Calculated properties

PBEsol run on Sc3Cu2Al in P4/mmm finished: density of states within about 0.2 eV of the Fermi energy = 0.656 states/eV per atom, Voigt–Reuss–Hill shear modulus = 46.18 GPa, VRH Young's modulus = 118.6 GPa, C11 = 130.0 GPa, C12 = 67.76 GPa, C13 = 75.92 GPa
PBEsol run on Sc2RuNi in P4/mmm (remark: without LO-TO splitting) finished: highest-frequency Γ mode without LO–TO splitting = 330 cm⁻¹
HSE06 run on Li3BiSe3S in Cm finished: formation energy = -0.78 eV atom⁻¹
SG4 run on MgZr2Si in P4/mmm, on the lattice of MgZr2Ga finished: density of states within about 0.2 eV of the Fermi energy = 0.901 states/eV per atom, average vF = 3.550 10⁵ m/s
r2SCAN run on TaNbTi in Imma finished: formation energy = 0.14 eV atom⁻¹
mBJ run on RbNa2TeH in P4/mmm finished: direction-averaged hole mass mh (harmonic mean) = 0.913 m0
vdW-DF-C09 run on NiAu3 in P63/mmc finished: density of states within about 0.2 eV of the Fermi energy = 0.604 states/eV per atom, total energy with respect to the P4/mmm structure = 62.66 meV atom⁻¹
PET-OMat-S+D3(BJ) (machine-learned potential) run on Mg2ZnO3 in I4/mmm, uniaxial strain ∥ [001]: +1.6% finished: mean atomic volume = 9.6 Å^3/atom
PBEsol run on Ga5AlP4Bi2 in Pmm2 finished: elastic-constant Debye temperature TD = 299.3 K
PBEsol run on Au2InAlS2Se2 in C2, -2% (010) biaxial strain finished: strain energy Es = 3.535 meV atom⁻¹, mean in-plane stress σ∥ (positive = tensile) = -1.223 GPa
r2SCAN run on alpha-SnS in Pnma, -0.75% biaxial strain in the (001) plane finished: longest Sn–X distance (X = first-shell neighbor) = 2.644 angstrom, lattice strain Δd/d0 of the (001) planes = 1.080 %
HSE06 run on TiTa2Mo3 in Cmm2 finished: formation energy = 0.00 eV atom⁻¹
DD-r²SCANH run on NaGeH3 in R3m finished: calculated VBM–CBM gap = 3.94 eV
PET-OMAD-S (machine-learned potential) run on In3Al3Sb5As in P3m1 finished: Voigt–Reuss–Hill shear modulus = 22.80 GPa, VRH Young's modulus = 58.86 GPa, C11 = 78.42 GPa, C12 = 33.40 GPa, C13 = 26.74 GPa, C33 = 91.63 GPa
PBEsol run on VCo3Al2 in P4/mmm, -2.4% uniaxial strain along [001] finished: average transverse strain = 1.001 %
HSE06 run on Sn3Ge2C in I-4m2 finished: minimum optical phonon frequency ω_min at the Γ point (imaginary modes negative) = 52.57 cm⁻¹
r2SCAN run on Al6Si5 in R-3c, -2.4% (0001) biaxial strain finished: mean atomic volume = 18.6 Å^3/atom
MS1 run on Ge3S2Se in Immm finished: formation energy = -0.12 eV atom⁻¹
HSE06 run on Ag2CdSiSe2Te2 in C2 finished: calculated direct gap Eg,dir = 1.281 eV
HSE06 run on MgNiO2 in Pmmm, -3% uniaxial strain along [001] finished: longest Mg–X distance (X = first-shell neighbor) = 2.108 angstrom, average transverse strain = 0.749 %
r2SCAN run on Pb4C3Ge in I-42m finished: mean atomic volume = 21.6 Å^3/atom
rMGGAC run on SrPbSn2O6 in R3 (remark: doubtful: the run may have ended in a false, metastable or unconverged electronic or spin state) finished: calculated VBM–CBM gap = 2.98 eV
r2SCAN run on BaO3 in Aea2 finished: mean atomic volume = 16.8 Å^3/atom
LDA run on face-centered cubic Ir finished: mean atomic volume = 14.0 Å^3/atom; vs measured: volume 14.15 Å³/atom (diffraction)
PBEsol run on GePb2C2Sn in P3m1 finished: formation energy = 0.98 eV atom⁻¹
PBEsol run on Pt4Pd6LiCu in I4/mmm finished: minimum optical phonon frequency ω_min at the Γ point (imaginary modes negative) = 62.65 cm⁻¹
r2SCAN run on NbTaAl6 in P4/mmm (remark: doubtful) finished: resistivity ρ at 300 K = 26.7 μΩ cm
PBEsol run on Sc3NiAl5 in P-62m finished: resistivity ρ at 300 K = 20.8 μΩ cm
TASK run on GaAl2As3 in C222 finished: direction-averaged hole mass mh (harmonic mean) = 0.256 m0
HSE06 run on WMoPt2 in Cmmm (remark: doubtful: it includes the strain energy of another functional's geometry) finished: formation energy = -0.24 eV atom⁻¹
r²SCAN-L run on V6WPt in I4/mmm finished: calculated VBM–CBM gap = 0.00 eV
MACE-MPA-0 (machine-learned potential) run on ZnTa2O6 in Imm2 finished: minimum optical phonon frequency ω_min at the Γ point (imaginary modes negative) = 74.29 cm⁻¹